First-principles data

crystal  symmetry  system  functional  remark  result  measured
ZrNb5N6  Cmmm  pressure: 9 GPa  PBE  -  mean atomic volume 11 Å³/atom  -
HgSnSeTe  R3m  -  PBEsol  -  ΔEf -0.2 eV per atom  -
CoNi2Cu3  Pmmm  -1% uniaxial strain along [010]  LDA (VWN)  -  density of states N(E) averaged over approximately EF ± 0.2 eV 0.853 states/eV per atom; degree of spin polarisation around EF -55.53 %; maximum site-projected spin moment 1.708 μ_B  -
BaBeTe2  P3m1  -  PET-OMat-S+D3(BJ) (machine-learned potential)  -  ΔEf -0.5 eV per atom  -
AgCuPtSn  F-43m  -  PBE  -  density 11.98 g/cc; mean nearest-neighbor separation 2.795 Å; lattice constant a 6.455 Å; ⟨dNN⟩ (Pt site, 8-fold coordination) 2.795 Å  -
IrAg3  Pmm2  on the lattice of CoAg3  r²SCAN  doubtful  ⟨vF⟩ 3.945 10⁵ m/s  -
Ti3W3Ru7  R3m  (0001)-plane biaxial strain: -2.4%  PBEsol  -  mean atomic volume 14 Å³/atom  -
KBe2BO3F2  R32  C2 before optimization  PBEsol  -  density 2.397 g/cc; mean nearest-neighbor separation 1.598 Å; lattice constant a 4.432 Å; c-axis lattice parameter 18.80 Å; minimum pair distance r_min around Be sites 1.531 Å  density = 2.4 g/cm³ (single crystal), a = 4.429 Å (R32 layered structure, 300 K, synchrotron powder XRD)